Calculated properties

Pb15Zr16MoO48 (space group P1) (pH: 7) was studied in a Pourbaix diagram (r2SCAN, with tabulated energies of ions and oxides), where its driving force to decompose in water at pH 7 and 1.23 V equals 0.19 eV per atom, its share of its atoms other than O and H that dissolve or leave as gas at pH 7 and 1.23 V equals 0.00 % and its volume of the solids with oxygen that it turns into at pH 7 and 1.23 V, over its own equals 1.1. Within a Pourbaix diagram (r2SCAN+D4, with tabulated energies of ions and oxides), GeSi₂As₃ (space group C2/m) (pH: 7) is found to have a driving force to decompose in water at pH 7 and 1.23 V of 6.36 eV per atom, a share of its atoms other than O and H that dissolve or leave as gas at pH 7 and 1.23 V of 100 % and a volume of the solids with oxygen that it turns into at pH 7 and 1.23 V, over its own of 0.0. Within a Pourbaix diagram (r2SCAN, with tabulated energies of ions and oxides), Sn₇Ge₁₆WO₄₈ (space group C2) (pH: 7) is found to have a driving force to decompose in water at pH 7 and 1.23 V of 0.14 eV per atom, a share of its atoms other than O and H that dissolve or leave as gas at pH 7 and 1.23 V of 71 % and a volume of the solids with oxygen that it turns into at pH 7 and 1.23 V, over its own of 0.3. Within a Pourbaix diagram (r2SCAN, with tabulated energies of ions and oxides), HfPtAl (space group P6̄2c) (pH: 7) is found to have a driving force to decompose in water at pH 7 and 1.23 V of 5.70 eV per atom, a share of its atoms other than O and H that dissolve or leave as gas at pH 7 and 1.23 V of 0.00 % and a volume of the solids with oxygen that it turns into at pH 7 and 1.23 V, over its own of 2.2. YZr₂N₃ (space group I4/mmm) (pH: 7) was studied in a Pourbaix diagram (r2SCAN, with tabulated energies of ions and oxides), where its driving force to decompose in water at pH 7 and 1.23 V equals 3.94 eV per atom, its share of its atoms other than O and H that dissolve or leave as gas at pH 7 and 1.23 V equals 67 % and its volume of the solids with oxygen that it turns into at pH 7 and 1.23 V, over its own equals 0.9. Within a Pourbaix diagram (r2SCAN, with tabulated energies of ions and oxides), Lu₂TiO₅ (space group Cmcm) (pH: 7) is found to have a driving force to decompose in water at pH 7 and 1.23 V of 0.14 eV per atom, a share of its atoms other than O and H that dissolve or leave as gas at pH 7 and 1.23 V of 67 % and a volume of the solids with oxygen that it turns into at pH 7 and 1.23 V, over its own of 0.3. TiAsTe (space group Immm) (pH: 7) was studied in a Pourbaix diagram (r2SCAN, with tabulated energies of ions and oxides), where its driving force to decompose in water at pH 7 and 1.23 V equals 5.34 eV per atom, its share of its atoms other than O and H that dissolve or leave as gas at pH 7 and 1.23 V equals 67 % and its volume of the solids with oxygen that it turns into at pH 7 and 1.23 V, over its own equals 0.5. Within a Pourbaix diagram (r2SCAN, with tabulated energies of ions and oxides), BaMgO₂ (space group P3₁21) (pH: 7) is found to have a driving force to decompose in water at pH 7 and 1.23 V of 0.85 eV per atom, a share of its atoms other than O and H that dissolve or leave as gas at pH 7 and 1.23 V of 100 % and a volume of the solids with oxygen that it turns into at pH 7 and 1.23 V, over its own of 0.0. Within a Pourbaix diagram (r2SCAN, with tabulated energies of ions and oxides), Ga₃₆PN₃₅ (space group P3m1) (pH: 7) is found to have a driving force to decompose in water at pH 7 and 1.23 V of 2.56 eV per atom, a share of its atoms other than O and H that dissolve or leave as gas at pH 7 and 1.23 V of 50 % and a volume of the solids with oxygen that it turns into at pH 7 and 1.23 V, over its own of 1.1. Ba₁₅SnTe₈O₄₀ (space group P1) (pH: 7) was studied in a Pourbaix diagram (r2SCAN, with tabulated energies of ions and oxides), where its driving force to decompose in water at pH 7 and 1.23 V equals 0.25 eV per atom, its share of its atoms other than O and H that dissolve or leave as gas at pH 7 and 1.23 V equals 96 % and its volume of the solids with oxygen that it turns into at pH 7 and 1.23 V, over its own equals 0.0. Within a Pourbaix diagram (r2SCAN, with tabulated energies of ions and oxides), calcio-olivine (Ca₂SiO₄) (pH: 7) is found to have a driving force to decompose in water at pH 7 and 1.23 V of 0.24 eV per atom, a share of its atoms other than O and H that dissolve or leave as gas at pH 7 and 1.23 V of 100 % and a volume of the solids with oxygen that it turns into at pH 7 and 1.23 V, over its own of 0.0. CuMg2V2O8 (space group P21/c) (pH: 7) was studied in a Pourbaix diagram (r2SCAN+U, with tabulated energies of ions and oxides), where its driving force to decompose in water at pH 7 and 1.23 V equals 0.07 eV per atom, its share of its atoms other than O and H that dissolve or leave as gas at pH 7 and 1.23 V equals 80 % and its volume of the solids with oxygen that it turns into at pH 7 and 1.23 V, over its own equals 0.1. Within a Pourbaix diagram (r2SCAN, with tabulated energies of ions and oxides), Sc6Au5Zn (space group Cmmm) (pH: 7) is found to have a driving force to decompose in water at pH 7 and 1.23 V of 4.22 eV per atom, a share of its atoms other than O and H that dissolve or leave as gas at pH 7 and 1.23 V of 8 % and a volume of the solids with oxygen that it turns into at pH 7 and 1.23 V, over its own of 0.8.